Simulation summary

Task: estimate the GGA-PBEsol result for ordered PbGe0.5Sn0.5 (R-3m, No. 166).
Answer: volume per atom 34.8 Å³/atom

Q: What does PET-OMat-S (machine-learned potential) give for Ti4CuZn (P4/mmm, No. 123)?
A: The volume per atom is 15.9 Å³/atom.

Q: What does HSE06+D3(BJ) give for SrBi2O4 (C2/m, No. 12)?
A: The volume per atom is 17.2 Å³/atom.

Experiment gives AgInSe2 (I-42d) a volume of 27.00 Å³/atom (diffraction).
Q: What does r²SCAN0 give for chalcopyrite silver indium diselenide (I-42d, No. 122)?
A: The volume per atom is 27.8 Å³/atom.

Q: What does r²SCAN give for KScCdF6 (P312, No. 149)?
A: The volume per atom is 17.3 Å³/atom.

Q: What does AM05 give for ordered Ge0.3Si0.7 (R3m, No. 160) (+1.5% biaxial strain in the (0001) plane)?
A: The volume per atom is 21.4 Å³/atom.

Q: What does r²SCAN give for ordered CdS0.6Se0.4 (I-4m2, No. 119) (+1% uniaxial strain along [001])?
A: The volume per atom is 26.8 Å³/atom.

Q: What does PET-OMAD-S (machine-learned potential) give for ordered Sn0.6Si0.3Ge0.1 (R3m, No. 160) (at 1.5 GPa)?
A: The volume per atom is 27.9 Å³/atom.

Q: What does r²SCAN give for LiHBrI (Pm)?
A: The volume per atom is 28.5 Å³/atom.

Task: estimate the r²SCAN result for CsLiZnS2 (I-4m2, No. 119).
Answer: volume per atom 23.1 Å³/atom

Q: What does PET-OMat-S+D3(BJ) (machine-learned potential) give for CuCoS2 (P21/m)?
A: The volume per atom is 15.5 Å³/atom.

Task: estimate the r²SCAN+D3(BJ) result for ordered Cd0.5Hg0.5S (Pmn2_1, No. 31).
Answer: volume per atom 25.4 Å³/atom

Task: estimate the HSE12s result for La5Ag (P4/mmm, No. 123) (+3% biaxial strain in the (110) plane).
Answer: volume per atom 37.0 Å³/atom

Q: What does OFR2 give for chalcopyrite In0.5Ga0.5P?
A: The volume per atom is 22.6 Å³/atom.

Task: estimate the rVV10 result for NbMnTe4 (P2/m).
Answer: volume per atom 28.0 Å³/atom

Task: estimate the HSE06 result for ordered TiGa0.5Al0.5 (Fm-3m, No. 225).
Answer: volume per atom 15.7 Å³/atom

Q: What does HSE06 give for RbHSe (rubidium hydrogen selenide) (P-1, No. 2)?
A: The volume per atom is 30.1 Å³/atom.

Q: What does r²SCAN+SOC give for IrCu5 (R32)?
A: The volume per atom is 12.1 Å³/atom.

Q: What does HSE06 give for HfPtNiSi2 (I-4m2, No. 119)?
A: The volume per atom is 14.6 Å³/atom.

Q: What does GGA-PBEsol give for LaMg6Al2 (P4/mmm, No. 123)?
A: The volume per atom is 23.1 Å³/atom.

Task: estimate the PET-OMat-S (machine-learned potential) result for Hf2Mo (C2/m).
Answer: volume per atom 20.0 Å³/atom

Task: estimate the r²SCAN result for RbAg2AuS2 (C2/m, No. 12).
Answer: volume per atom 28.5 Å³/atom

Task: estimate the r²SCAN result for KGeO6I (P312).
Answer: volume per atom 14.7 Å³/atom

Task: estimate the GGA-PBEsol result for LaNi2Ga (R-3m, No. 166).
Answer: volume per atom 17.7 Å³/atom